First-principles data

According to DFT (r2SCAN), triclinic TiAgF6 (P-1, triclinic) ((001)-plane biaxial strain: +0.5%) has an atomic volume of 13.9 Å³ per atom. In experiments on unstrained TiAgF6 (P-1), the volume is 14.10 Å³/atom (diffraction).
According to DFT (PBEsol), Cr2MoRh6Pt3 (C2/m) has an atomic volume of 13.8 Å³ per atom.
At the hybrid DFT (HSE06) level, hexagonal Zr3Ti3Ge2P (P-62m, hexagonal) shows an atomic volume of 17.3 Å³ per atom.
At the SOGGA level, tetragonal ordered Mg0.5Zn0.5Se (P-4m2, tetragonal) (external pressure of 2 GPa) shows an atomic volume of 23.3 Å³ per atom.